Simulation summary

r²SCAN+rVV10 gives cuprous aluminum tetrachloride (space group P3₁21, #152) a cell volume per atom of 24.2 Å³/atom. In experiments on CuAlCl4 (Pna21), the volume is 25.06 Å³/atom (293 K, diffraction).
r²SCAN gives Sr₂GeTcO₆ (space group P6₃/mmc, #194) a cell volume per atom of 11.9 Å³/atom.
r²SCAN predicts that ordered Mg₀.₅Zn₀.₅TiO₃ (space group R3, #146) has a cell volume per atom of 10.2 Å³/atom.
r²SCAN predicts that Na₂Rh₃CuB₄ (sodium rhodium copper boride) (space group C222, #21) has a cell volume per atom of 13.7 Å³/atom.
r²SCAN gives Zr5HgZn4 (space group R-3m) a cell volume per atom of 19.1 Å³/atom.
r²SCAN+rVV10 predicts that CaCdSb₂ (calcium cadmium antimonide) (space group P2₁/m, #11) has a cell volume per atom of 27.2 Å³/atom.
r²SCAN predicts that Na₃BiO₄ (sodium bismuth oxide) (space group P2/c, #13) has a cell volume per atom of 13.0 Å³/atom. Experiment gives it a volume of 13.08 Å³/atom (diffraction).
r²SCAN+rVV10 gives Pb₂PtTeO₆ (space group R3, #146) a cell volume per atom of 13.8 Å³/atom.
PBE gives PtB₃ (platinum boride) (space group I4/mmm, #139) a cell volume per atom of 10.3 Å³/atom.
r²SCAN gives LuIr2B2 (space group Fddd) a cell volume per atom of 14.3 Å³/atom.
r²SCAN+rVV10 gives Cs₂NaAgCl₆ (cesium sodium silver chloride) (space group I4/mmm, #139) (spin-unpolarized) a cell volume per atom of 28.5 Å³/atom.
r²SCAN+U predicts that Ca2CrO3 (space group Immm) has a cell volume per atom of 12.8 Å³/atom.